Computed values

Pt2IrSe4 (R-3m) | r2SCAN | signed spin polarisation of the current (majority +, minority −) 0.00 % | smallest principal value of the plasma frequency tensor 3.23 eV | ω_p (maximum over directions) 5.12 eV | resistivity × mean free path (ρλ) 13.3 10⁻¹⁶ Ω m² | ρλ figure of merit along the optimum axis 10.8 10⁻¹⁶ Ω m² | ρ_0λ along the worst transport axis 24.8 10⁻¹⁶ Ω m²
Hf3Te2Se4 (P31m, trigonal) | r2SCAN+rVV10 | total magnetic moment per atom 0.0 Bohr magnetons per atom
LiBiSe2 (I41/amd, tetragonal), (101) surface plane | r2SCAN+rVV10 | specific surface energy 0.4 J/m²
Zr8N7 (Fm-3m, cubic), spin-orbit: if heavy | linear response in r2SCAN | electron-phonon coupling constant λ 0.72
β-GaAlO3, temperature: 300, grain: 20, mass of: Ga, mass: 27.0 | Boltzmann equation in the hybrid HSE06, with Ga's mass set to 27 | orientationally averaged κ_ph at room temperature from the BTE with HSE06 force constants and an artificial mass for one element 29.86 W/(m·K) | maximum directional κ_lat at room temperature from the phonon BTE with HSE06 force constants and an artificial mass for one element 37.58 W/(m·K) | smallest eigenvalue of κ_lat (HSE06, phonon BTE, T = 300 K, one element's mass altered) 23.12 W/(m·K) | lattice thermal conductivity anisotropy ratio κ_max/κ_min at room temperature (BTE, HSE06, one element's mass changed) 1.63 | average isotopically pure lattice thermal conductivity at room temperature (BTE, HSE06, atomic mass of one element changed) 30.02 W/(m·K) | average fractional linewidth Γ/ω at room temperature from the HSE06 phonon BTE with a fictitious mass for one atomic species 0.86 %
LiIn4P3Te2 (I-4m2, tetragonal), temperature: 300 | Boltzmann equation in r2SCAN+rVV10 | isotropic average of the lattice thermal conductivity tensor at room temperature (Boltzmann transport, r2SCAN meta-GGA) 7.69 W/(m·K) | vdW-corrected r2SCAN phonon thermal conductivity κ_ph in the direction of poorest heat conduction at room temperature 2.85 W/(m·K) | ratio of the largest to the smallest principal lattice thermal conductivity at room temperature in r2SCAN with van der Waals interactions 3.5 | average frequency-normalised phonon broadening at room temperature from r2SCAN including dispersion interactions 0.8 % | ratio of coherence conductivity κ_c to total lattice thermal conductivity κ_L at room temperature (BTE with the r2SCAN functional) 0.79 %
Cu2TiTe3 (Pmmn) | HSE06 | calculated E_gap 1.0 eV
Ni2PdSn4 (C2/m, monoclinic) | r2SCAN | density 8.85 g cm⁻³ | formation energy ΔE_cp relative to the most competing phases 5 meV/atom | cohesive energy of the solid 4.04 eV atom⁻¹ | electronic DOS g(E_F) 0.35 per eV per atom
MgNiP2O7 (P21, monoclinic) | r2SCAN+U | average volume per atom 12 Å^3/atom
MgTe9 (C2) | r2SCAN | average volume per atom 35 Å^3/atom
C15 Laves phase BaPd2, (111) surface plane | r2SCAN | work function φ 2.2 eV
Sc3C4 (P4/n, tetragonal) | r2SCAN | total magnetic moment per atom 0.0 Bohr magnetons per atom
cobalt dioxide (Pnnm, orthorhombic) | r2SCAN+U | density 6.03 g cm⁻³ | formation energy ΔE_cp relative to the most competing phases 128 meV/atom | electronic DOS g(E_F) 0.02 per eV per atom
TaNb2Ga (P42/mmc, tetragonal) | r2SCAN | density 10.54 g cm⁻³ | formation energy ΔE_cp relative to the most competing phases 80 meV/atom | cohesive energy of the solid 6.12 eV atom⁻¹ | electronic DOS g(E_F) 1.35 per eV per atom
Sr3V3Mo4S14F3 (P-6) | r2SCAN | total magnetic moment per atom 0.0 Bohr magnetons per atom
La4Sb3 (I4/mmm) | isotropic Eliashberg theory in r2SCAN | superconducting critical temperature T_c (isotropic Migdal–Eliashberg, r2SCAN) 4.6 K; vs measured: La4Sb3 (anti-Th3P4 type, I-43d): superconducting temperature = 0.25 K
molybdenum sulfide selenide (P-3m1, trigonal) | r2SCAN+rVV10 | B_0 54 GPa
MgBeMn2Ga4Mo3O16 (P3m1, trigonal), (11-20) surface plane | r2SCAN | E_vac − E_VBM 5.0 eV
GaGeSiP (Pmn21, orthorhombic) | r2SCAN+rVV10 | ΔH_f -0.2 eV atom⁻¹
MgInSb (P4/nmm, tetragonal) | r2SCAN+rVV10 | total magnetic moment per atom 0.0 Bohr magnetons per atom
Li2IrSi3 (P63/mmc, hexagonal), (20-21) surface plane | r2SCAN | specific surface energy 1.2 J/m²
cesium fluoride (P63/mmc, hexagonal) | HSE06 | calculated E_gap 7.2 eV; vs measured: CsF (Fm-3m): band gap = 9.9 eV
Zr2Ni2InBi (I-42d, tetragonal), temperature: 900, bands: hse06, carriers: electrons, doping: 19 | perturbation theory (r2SCAN) | high-frequency dielectric constant ε_∞ used in the AMSET calculation 21.2
bismuth oxytelluride (C2/m, monoclinic) | Meep, on r2SCAN with the gap of HSE06 | polarization extinction ratio (PER) of the wire grid at 365 nm 39.8 dB | transmission of the wire grid at 365 nm 62 %
MgAl3 (P3m1, trigonal), (01-12) surface plane | r2SCAN | specific surface energy 0.9 J/m²
ZnGa2GeN4 (Pmn21, orthorhombic), temperature: 300, grain: 20 | r2SCAN | c-axis κ_lat at room temperature from first-principles Boltzmann transport (r²SCAN) 95.43 W/(m·K)
BaFe2Se3 (Pmc21, orthorhombic) | r2SCAN | maximum atomic magnetic moment μ_max 3.20 μ_B | volume magnetization μ_0M 0.00 T | energy of the lowest non-ferromagnetic order relative to the ferromagnetic state -174 meV per magnetic atom; vs measured: BaFe2Se3 (Pnma): ordered moment = 2.75 μB (for Fe, 5 K, neutron powder diffraction)
Zr2Se5S (Pm) | r2SCAN+rVV10 | density 5.40 g cm⁻³ | formation energy ΔE_cp relative to the most competing phases 8 meV/atom | cohesive energy of the solid 4.85 eV atom⁻¹
K2NiZn6 (P321, trigonal) | r2SCAN | average volume per atom 26 Å^3/atom
Be2Si2C3 (I-4m2, tetragonal) | GW (G0W0 from r2SCAN) | calculated E_gap 1.8 eV
CsCuPTeSe2 (P21/c, monoclinic) | r2SCAN | average volume per atom 32 Å^3/atom
Ta3V3C (I41/amd, tetragonal) | r2SCAN | ΔH_f -0.2 eV atom⁻¹